Task: estimate the ωB97M-V/SMD//B3LYP-D4 result for the aqueous cleavage of the Si-C bond of Si(OH)2F-CH2SiH3 (a cluster model of SiC or SiCO) by acid hydrolysis with H3O⁺ (3 further explicit waters, etchant at 1 mol/L, direct path with no adduct) (remark: this method missed its lab check; probably too high, as the hydronium must stay beside the bond).
Answer: electronic energy of the reactant complex relative to the separated reactants -39.1 kJ/mol, electronic energy of the first transition state relative to the separated reactants (H transfer) 110.9 kJ/mol, electronic energy of the intermediate relative to the separated reactants (with the bond whole) 93.7 kJ/mol and electronic energy of the product complex relative to the separated reactants -98.6 kJ/mol

Q: What does r2SCAN+rVV10 give for EtSH adsorbed on bare monoclinic HfO2(001) (coverage 0.95 per nm², intact) (remark: the surface is metastable, as it has a lower form; at best metastable, as a reacted form is lower in r2SCAN+rVV10)?
A: The shortest bond from adsorbate S to surface Hf is 2.72 Å, the shortest hydrogen bond (S-H···O, from the adsorbate's H to the acceptor) is 1.98 Å and the largest change in S-H bond length on adsorption is 0.024 Å.

Task: estimate the ωB97X-D3(BJ) result for gaseous MoO2Br (name: bromodioxomolybdenum).
Answer: Mo-O distance (center to ligand) 1.669 Å, Mo-Br distance 2.400 Å, Br-Mo-O angle 119 degrees and O-Mo-O angle 112 degrees

Q: What does PBEsol ΔSCF on HSE06 geometries give for a Si atom (bonded to 1 O at 1.69 Å and 3 Si at 2.35 to 2.45 Å; 1.7 Å from the defect's centre; 2.6 Å into the Si from the interface) at a regular Si-Si bond with added S (charge 0; 1.6 Å into the Si from the interface) in a stack of model 2 of the SiO2/Si(001) interface (remark: atoms' shifts narrowly missed their lab check; one small model of the interface; the passivant doesn't stay bonded at the defect; the named bond stays whole, and another breaks; the frozen core made Si's shifts 12% too large in test molecules)?
A: The core-level Si 2p binding-energy shift (relative to the mean line inside the Si without the defect) is 0.90 eV, the initial-state part of the Si 2p shift (relative to the mean line inside the Si without the defect) is 0.67 eV and the final-state (screening) part of the Si 2p shift (relative to the mean line inside the Si without the defect) is 0.23 eV.

Q: What does r2SCAN+rVV10 give for rutile TiO2 ((111) film strained 50% of the way to the lattice of MoO2, space group C2/c, the ideal rutile cell's axes a ≤ b) (remark: not checked against measurements)?
A: The lattice constant a is 4.653 Å, the lattice constant b is 4.653 Å, the lattice constant c is 2.937 Å, the volume per formula unit is 31.77 Å³ and the largest deviation of a cell angle from 90° is 1.6 degrees.

Task: estimate the harmonic transition-state theory on rev-vdW-DF2 result for the reaction AlH3(N(CH3)3)* → AlH3* + N(CH3)3* on Al-terminated θ-CuAl2(001) precovered with 2.2 acac per nm² (1.83 nm² cell, acac: acetylacetonate) (remark: this method missed its lab check on clean surfaces' barriers; the surface itself rearranges; the layer rearranges into a higher form than its reference, and a lower one may exist; the layer has a lower arrangement that the search missed; only an estimate, as no saddle converged; may be too fast, as any rise to the separated fragments isn't counted).
Answer: log10 of the forward rate constant in s⁻¹ (200 °C) 3.8, log10 of the forward rate constant in s⁻¹ (300 °C) 5.6 and log10 of the forward rate constant in s⁻¹ (400 °C) 6.8

Task: estimate the r2SCAN ΔSCF result for a Ga atom (with a share of the trapped electrons; neighbours O at 1.95, 1.98 and 2.02 Å; nearest metal In at 2.84 Å; 4.28 Å from the defect) at an O vacancy holding one H (charge -1; as H on metal; the missing O was bonded to 1 In and 2 Ga; nearest metals Ga at 1.6 Å, Ga at 2.2 Å, In at 2.5 Å, Ga at 2.7 Å and Ga at 3.5 Å) in amorphous In-Ga-Zn-O (In:Ga:Zn = 2:3:1) (remark: not checked against measurements; a learned potential made the glass; it may ionize in a larger cell; metals trap two of the electrons, and in HSE06 such forms are almost never as stable as charge +1; without the cell's charged background, about 0.2 eV higher per unit of positive charge).
Answer: core-level Ga 2p binding-energy shift (relative to its element's mean in the defect-free film) -0.63 eV

Q: What does harmonic transition-state theory on RPBE//rev-vdW-DF2 give for CH2C(C)CH2(a) → CH2CC(a) + CH2(a) at the Al-terminated RuAl(100) surface?
A: The log10 of the forward rate constant in s⁻¹ (200 °C) is -9.4, the log10 of the forward rate constant in s⁻¹ (300 °C) is -5.4, the log10 of the forward rate constant in s⁻¹ (400 °C) is -2.5 and the log10 of the backward rate constant in s⁻¹ (300 °C, per site at unit coverages) is 2.6.

Q: What does LAK with a full core hole on r2SCAN geometries give for an O atom (of a hydroxyl; neighbours In at 2.22 Å (which has 5 O), In at 2.30 Å (6 O), In at 2.45 Å (6 O); H at 0.986 Å; 0.99 Å from the defect) at interstitial H (charge +1; as a hydroxyl; nearest metals In at 2.6 Å, Ga at 2.6 Å, In at 2.6 Å, Ga at 2.6 Å and In at 2.9 Å) in amorphous In-Ga-Zn oxide (In:Ga:Zn = 2:1:1) (1 eV broadening, energy scale calibrated to ZnO's measured peak) (remark: such values missed their lab check; a learned potential made the glass; includes a lasting rearrangement of the glass)?
A: The onset of the O K-edge absorption (where the cross-section reaches 0.25 Mb) is 533.20 eV, the centroid of the O K-edge absorption (over 528 to 548 eV) is 538.95 eV, the peak energy of the O K-edge absorption (1st of 2 peaks) is 535.4 eV and the peak energy of the O K-edge absorption (2nd of 2 peaks) is 538.2 eV.

Q: What does harmonic transition-state theory on optB88-vdW//rev-vdW-DF2 give for OBO* dissociation to BO* + O* at the (211) surface of iridium (remark: the same calculation in rev-vdW-DF2 missed its lab check on barriers; the barrier may be too low, as DFT didn't follow the whole path)?
A: The log10 of the forward rate constant in s⁻¹ (200 °C) is 0.1, the log10 of the forward rate constant in s⁻¹ (300 °C) is 2.2, the log10 of the forward rate constant in s⁻¹ (400 °C) is 3.7 and the log10 of the backward rate constant in s⁻¹ (300 °C, per site at unit coverages) is 5.6.

Q: What does r2SCAN+rVV10 give for Sn atom adsorbed on the surface of a freestanding 1T-SnS2 monolayer (remark: depends on the cell's size; such values missed their lab check)?
A: The transition level above valence band (+1/0) is 1.36 eV, the transition level below conduction band (+1/0) is 0.59 eV and the transition level relative to the vacuum level (+1/0) is -5.75 eV.

Q: What does transition-state theory on ωB97M-V//r2SCAN+rVV10 give for H2O adsorbed on a full inhibitor layer of 1,2,4-triazole (bound by triazole + OH* → C2H2N3* + H2O; 3.4 per nm²) on amorphous SiO2 with 4.1 OH/nm² (surface cell area 1.45 nm²) (remark: r2SCAN+rVV10 missed its lab check on layers' densities and losses; one patch of a glass that a learned potential made; the slab has a lower form)?
A: The Arrhenius activation energy of molecular desorption (250 °C) is 0.49 eV, the log10 of the rate constant of molecular desorption in s⁻¹ (150 °C) is 11.3 and the log10 of the rate constant of molecular desorption in s⁻¹ (250 °C) is 12.4.

Q: What does r2SCAN+rVV10 give for the reaction O-H* + HfCp(OMe)3 → O-Hf(C5H5)(OMe)2* + MeOH (HfCp(OMe)3 = (cyclopentadienyl)trimethoxohafnium) on hydroxylated m-ZrO2(-111) with 4.5 bridging OH/nm² (surface cell area 1.33 nm²)?
A: The length of the new Hf-O bond in the product is 1.93 Å.

Task: estimate the HSE06 result for N on O's site in bixbyite In2O3 (space group Ia-3) (in its lowest form at each charge) (remark: the supercell may bias an open shell's anisotropy; not checked against measurements).
Answer: lowest principal value of the elastic dipole (positive if it expands the crystal) (charge +2, Fermi level at the valence band top) 2.8 eV, middle principal value of the elastic dipole (positive if it expands the crystal) (charge +2, Fermi level at the valence band top) 8.7 eV and highest principal value of the elastic dipole (positive if it expands the crystal) (charge +2, Fermi level at the valence band top) 10.8 eV

Task: estimate the optB88-vdW//rev-vdW-DF2 result for the elementary step CH3CH* → CH2CH* + H* on β-Mo2N(001) (Mo/N termination) (remark: the same calculation in rev-vdW-DF2 missed its lab check).
Answer: activation barrier from the adsorbed reactant 0.42 eV

Q: What does r2SCAN give for the F–vacancy complex (F(O)–V(Hf)) in zircon-type HfSiO4 (most stable configuration of each charge state) (remark: not checked against measurements)?
A: The transition level above valence band (-1/-3) is 1.00 eV, the pressure coefficient of the transition level's height above the valence band (-1/-3) is 16 meV/GPa and the pressure coefficient of the transition level's depth below the conduction band (-1/-3) is 9 meV/GPa.

Task: estimate the ωB97X-D3(BJ) result for gaseous InMe2(NC4H8)⁻ (doublet, anion of: dimethyl(pyrrolidino)indium).
Answer: Hirshfeld charge on the In atom 0.16 e, Hirshfeld charge on each methyl ligand -0.34 e, Hirshfeld charge on the pyrrolidino ligand -0.48 e, Hirshfeld spin population on the In atom 0.71, Hirshfeld spin population on each methyl ligand 0.1 and Hirshfeld spin population on the pyrrolidino ligand 0.10

Q: What does a collision-limit estimate on ωB97M(2)//PBE0-D3(BJ) give for the gas-phase reaction Ta(CF3)F4 → TaF4 + CF3 (remark: not checked against measurements)?
A: The log10 of an upper bound on the high-pressure rate constant in s⁻¹ (200 °C) is -9.9, the log10 of an upper bound on the high-pressure rate constant in s⁻¹ (300 °C) is -4.9 and the log10 of an upper bound on the high-pressure rate constant in s⁻¹ (400 °C) is -1.4.

Task: estimate the r2SCAN result for wurtzite AlN with Lu on 33.3% of the cation sites ((0001) film at -3% biaxial strain, one quasi-random Al32Lu16N48 cell) (remark: the same calculation in r2SCAN+rVV10 missed its lab check).
Answer: optical permittivity perpendicular to c 5.02 and optical permittivity along c 5.14

Task: estimate the LDA result for a parallel bilayer of H-MoTe2 in AbA AbA stacking (layers pressed together at 0.5 GPa, registry given from bottom to top, anions as capital letters) (remark: not checked against measurements).
Answer: energy (enthalpy) relative to AbA BcB stacking 116.83 meV per unit cell and interlayer spacing between the facing atomic planes 4.080 Å

Task: estimate the r2SCAN-D4/SMD//B3LYP-D4 with no outer waters result for the aqueous conversion of [Al(C5H8NO4)(OH)(H2O)4]⁺ (octahedral, singlet, ligand bound by 1 carboxyl O, protonated at amine N) to [Al(C5H7NO4)(H2O)3]⁺ (octahedral, singlet, ligand bound by 1 amine N and 2 carboxyl O) (balanced by liquid water; ligand, in any protonation state: L-glutamate) (remark: not checked against measurements).
Answer: standard Gibbs energy change at 25 °C 4.6 kJ/mol

Task: estimate the LDA on rescaled PBEsol geometries result for the [1-11]-oriented step edge on the (110) face of MoSi2 (C11b structure, unreconstructed, one layer high, from the vicinal (3 2 -1) surface with terraces 9.8 Å wide, second lowest-energy edge termination in PBEsol at midway chemical potentials, whose least coordinated atom is Si with 5 neighbours, with 1 more Si atom per period than the crystal and its terraces would have) (remark: such dipoles came out smaller than the few measured ones).
Answer: step dipole moment per period (positive if it lowers the work function) -0.542 D

Q: What does PBEsol give for the band of the As-H stretch of AsH2 bonded to Si (the higher in wavenumber of 2 such; one mode per cell) at the reacting site after the step AsH3(g) → AsH2* + H* (at neighbouring atoms of two dimers in one row (bare Si and bare Ge)) on silicon (001) (clean, 2x1 reconstruction) (2.4 nm² surface cell) (remark: the product may have lower forms)?
A: The mean length of the stretching bonds is 1.538 Å.

Q: What does scalar-relativistic r2SCAN give for a free pair of neutral iron and hafnium atoms (lowest-energy state found, with respect to the isolated atoms) (remark: not checked against measurements; lacks spin-orbit coupling, which matters here)?
A: The interaction energy (1 Å apart) is 117.3 eV, the interaction energy (1.1 Å apart) is 67.20 eV, the interaction energy (1.2 Å apart) is 37.43 eV, the interaction energy (1.3 Å apart) is 19.62 eV, the interaction energy (1.4 Å apart) is 9.146 eV and the interaction energy (1.5 Å apart) is 3.199 eV.

Task: estimate the optB88-vdW//rev-vdW-DF2 result for breakdown of SiH3SiH2 already adsorbed on tungsten (110) into SiH3* and SiH2* (remark: the same calculation in rev-vdW-DF2 missed its lab check; an adsorbate has partly split; the path may rise further; the barrier may be far too high, as the path may not begin at the reactant's lowest pose; only an estimate, as no saddle converged; further bonds break past the saddle).
Answer: activation barrier from the adsorbed reactant 2.01 eV

Q: What does ωB97M-V//ωB97X-D3(BJ) give for the reactant complex of the gas-phase ligand exchange CuI + SiH3N(CH3)2 → Cu(N(CH3)2) + SiH3I (2S+1 = 1) (remark: not checked against measurements)?
A: The enthalpy at 298 K relative to the separated reactants is -139.1 kJ/mol.

Q: What does r2SCAN give for N-doped amorphous In-Ga-O (one N_O, In:Ga = 2:1) (charge +1, as N bonded to an O, with O bonded to Ga at 1.91 Å, In at 2.30 Å, In at 2.49 Å, and N bonded to In at 2.15 Å, In at 2.19 Å, In at 2.24 Å) (remark: a learned potential made the glass)?
A: The O-N bond length is 1.500 Å, the highest harmonic wavenumber of the defect's atoms, with the host held is 783 cm-1, the Bader charge of that O is -0.91 e and the Bader charge of that N is -0.84 e.

Task: estimate the r2SCAN + one-dimensional multiphonon theory with HSE06 coupling result for a vacancy on the Ga sublattice in GaAs (N↑ − N↓ equivalent to 2 μB at q = -1 and 1 μB at q = -2) (remark: the carrier changes its orbital on the way; from an extrapolated curve; other routes probably dominate; such values missed their lab check badly, and real capture can be far faster).
Answer: direct multiphonon capture cross-section at 300 K (hole capture at charge -2) 6.6e-17 cm²

Q: What does r2SCAN+rVV10 give for the reaction C2H5O* + H2 → EtOH + H* at a full inhibitor layer of ethanol (bound by EtOH → C2H5O* + ½ H2; 6.7 per nm²) on bare TiN(100) surface (surface cell area 1.78 nm²)?
A: The Bader charge of the reacting Ti atom at the transition state is 1.99 e and the Bader charge of the reacting O atom at the transition state is -1.15 e.

In the lab, La10Si8O3 (P6/mmm) shows a = 10.975, c = 4.68 Å (298 K, diffraction).
Q: What does r2SCAN give for La10Si8O3 (space group P6/mmm)?
A: The lattice constant a is 10.984 Å and the lattice constant c is 4.680 Å.

Task: estimate the CCSD(T)//ωB97X-D3(BJ) result for the gas-phase dissociative ionization e⁻ + B(allyl)Cl2 → BCl2⁺ + allyl + 2 e⁻ (remark: not checked against measurements).
Answer: thermochemical threshold energy at 0 K 11.16 eV

Q: What does r2SCAN give for interstitial Cu (Cu(i)) diffusion in Ti3SiC2 (space group P63/mmc) (remark: not checked against measurements)?
A: The migration barrier (within the (001) plane) is 0.38 eV, the upper bound on the migration barrier (in all three dimensions) is 6.86 eV and the solution energy at the highest saddle (against bulk Cu) is 1.05 eV.